Simulation summary

GGA-PBEsol run on LuNi2B2C (I4/mmm) finished: density of states within about 0.2 eV of the Fermi level = 0.485 states/eV per atom, shear modulus (Hill average) = 79.87 GPa, Young's modulus (Hill average) = 212.2 GPa, elastic constant C11 = 299.5 GPa, elastic constant C12 = 172.1 GPa, elastic constant C13 = 147.6 GPa [measured: C11 293.9 GPa (77 K, ultrasonic phase method), C12 163.4 GPa (77 K, ultrasonic phase method)]
r²SCAN run on HfTi2C3 (I4/mmm, No. 139) finished: density of states within about 0.2 eV of the Fermi level = 0.125 states/eV per atom, shear modulus (Hill average) = 187.5 GPa, Young's modulus (Hill average) = 449.8 GPa, elastic constant C11 = 500.1 GPa, elastic constant C12 = 128.6 GPa, elastic constant C13 = 116.2 GPa
LDA run on LaCu2 (P6/mmm), at 10 GPa finished: density of states within about 0.2 eV of the Fermi level = 0.625 states/eV per atom, mean Fermi velocity = 5.153 10⁵ m/s
r²SCAN run on rhombohedral Sb (R-3m), +1% uniaxial strain along [1-100], other dimensions held (remark: doubtful) finished: density of states within about 0.2 eV of the Fermi level = 0.075 states/eV per atom
LDA run on Pt (Fm-3m), -2.4% uniaxial strain along [110], other dimensions held finished: density of states within about 0.2 eV of the Fermi level = 1.664 states/eV per atom, mean Fermi velocity = 4.622 10⁵ m/s, Drude plasma energy (mean over directions) = 9.321 eV, resistivity times mean free path, ρλ (mean over directions) = 3.351 10⁻¹⁶ Ω m², energy relative to the unstrained cell = 11.40 meV/atom, uniaxial stress, positive in tension = -11.53 GPa [measured: unstrained Pt (fcc, Fm-3m): plasma energy 5.15 eV (optical)]
LDA run on ReC2 (P63/mmc, No. 194), in the unit cell of ReB2 finished: density of states within about 0.2 eV of the Fermi level = 0.544 states/eV per atom
PW91+SOC run on antifluorite Mg2Sn (Fm-3m, No. 225), (001)-plane biaxial strain: +2% finished: density of states within about 0.2 eV of the Fermi level = 0.102 states/eV per atom
GGA-PBEsol run on VAlNAs (P3m1, No. 156) finished: density of states within about 0.2 eV of the Fermi level = 0.533 states/eV per atom, mean Fermi velocity = 3.115 10⁵ m/s, spin polarisation near the Fermi level = 50.36 %, largest spin moment on one atom = 1.496 μB